Calculated properties

PBEsol+SOC predicts that ScZn₅ [F-43m, #216] has a theoretical band-gap energy of 0.0 eV. optB86b-vdW gives Zn5SeTe4 [R-3m] (remark: doubtful: it includes the strain energy of another functional's geometry) a ΔHf of -0.2 eV per atom. PET-OMat-S (machine-learned potential) predicts that Ti2Pt2NiCuAl2 [P-4m2] (at 10 GPa) (remark: without LO-TO splitting) has an ω_max(Γ) of 349 cm⁻¹. HSE06 hybrid DFT gives W₃N [P6₃22, #182] a volume per atom of 13 Å³/atom. DFT (PBEsol) predicts that CsTaOBrF₃ [P1, #1] (remark: doubtful) has an effective mass of electrons of 1.84 m₀. r2SCAN meta-GGA gives BeCdO₂ [I-42d, #122] (uniaxially strained by +1% along [100]) a c-axis length of 7.610 Å, a crystallographic density Dx of 6.092 g/cc, an average nearest-neighbor distance ⟨dNN⟩ of 1.805 Å, a d_min(Cd–first shell) of 2.229 Å, a d_max from Cd to its first coordination shell of 2.234 Å and a mean transverse strain ε_trans of -0.451 %. r2SCAN meta-GGA gives CoCrN₂ [P6₃mc, #186] (in the CoMoN₂ lattice) (remark: without LO-TO splitting) an ω_max(Γ) of 711 cm⁻¹. HSE06 hybrid DFT gives Ba₂YLuO₅ [P1, #1] a crystallographic density Dx of 6.287 g/cc, an average nearest-neighbor distance ⟨dNN⟩ of 2.259 Å, an a of 6.180 Å, a b-axis length of 6.364 Å, a c-axis length of 9.419 Å and a mean nearest-neighbour (NN) distance of lutetium for a coordination number of 4 of 2.155 Å. AM05 predicts that WPd₂ [Immm, #71] (+3% biaxial strain parallel to (001)) has a DOS within ~0.2 eV of EF of 0.588 states/eV per atom, an average electron speed at the Fermi level of 5.045 10⁵ m/s, an E_strained − E_unstrained of 40.40 meV per atom and a mean in-plane normal stress in the tension-positive convention of 14.27 GPa. DFT-LDA predicts that Ca₄Au [Pm-3m, #221] has a volume per atom of 36 Å³/atom. DFT (PBEsol) gives Cu₂Al [Cmc2₁, #36] a theoretical band-gap energy of 0.0 eV. B3LYP predicts that Sc₃AlN₄ [C2/m, #12] (+1.5% biaxial strain in (001), no Poisson relaxation) has a theoretical band-gap energy of 1.8 eV. BEEF-vdW predicts that FeNiSi₈ [Cmmm, #65] has a DOS within ~0.2 eV of EF of 0.226 states/eV per atom. LDA (VWN) gives VTe₂ [P-6m2, #187] (+2% biaxial strain parallel to (0001)) a net magnetic moment μ of 0.3 μB per atom. MACE-MPA-0 (machine-learned potential) gives Mo3Rh5 [Amm2] a modulus of rigidity (Hill average) of 137.9 GPa, an E_VRH of 355.8 GPa, a Hill-averaged Poisson ratio of 0.291, a longitudinal sound velocity vl (polycrystalline) of 6.378 km s⁻¹, a speed of sound (shear waves, polycrystal) of 3.465 km s⁻¹ and a θD^el of 471.9 K. r2SCAN meta-GGA predicts that RbScS₂ [P-3m1, #164] has a volume per atom of 25 Å³/atom. In the lab, RbScS2 (R-3m) shows a volume of 23.98 Å³/atom (293 K, diffraction). DFT (PBEsol) gives Mg₂Hg₂SSeTe₂ [Cmm2, #35] a ΔHf of -0.6 eV per atom. r2SCAN meta-GGA predicts that MgHfSiO5 [Cc] has a crystallographic density Dx of 5.298 g/cc, an average nearest-neighbor distance ⟨dNN⟩ of 1.762 Å, an a of 7.018 Å, a b-axis length of 8.280 Å, a c-axis length of 7.362 Å and an angle β between the conventional lattice vectors a and c of 114.3 degrees. DFT (PBEsol) gives Rb₂NaAlCl₆ [Fm-3m, #225] a theoretical Eg (direct) of 4.167 eV. r2SCAN meta-GGA gives PdIn₂ [I4/mcm, #140] (+0.8% biaxial strain parallel to (100)) a DOS within ~0.2 eV of EF of 0.358 states/eV per atom, an E_strained − E_unstrained of 1.053 meV per atom and a mean in-plane normal stress in the tension-positive convention of 0.858 GPa. r2SCAN meta-GGA predicts that AuAsO2 [P21/m] (-1.6% biaxial strain in the (001) plane) (remark: doubtful: this method may have relaxed the cell to another structure than the given one; without LO-TO splitting) has an ω_max(Γ) of 753 cm⁻¹. HSE06 hybrid DFT gives BaCa₂Br₆ [P-31m, #162] (uniaxially strained by -1.2% along [0001]) a mean transverse strain ε_trans of 0.386 %. PET-MAD-S 1.6 (machine-learned potential) gives Zn₂Cd₄SeTe₅ [P3m1, #156] a ΔHf of -0.6 eV per atom. mTASK gives InAl3P2Sb2 [R3m] (+1.5% biaxial strain in the (0001) plane) a theoretical Eg (direct) of 1.537 eV.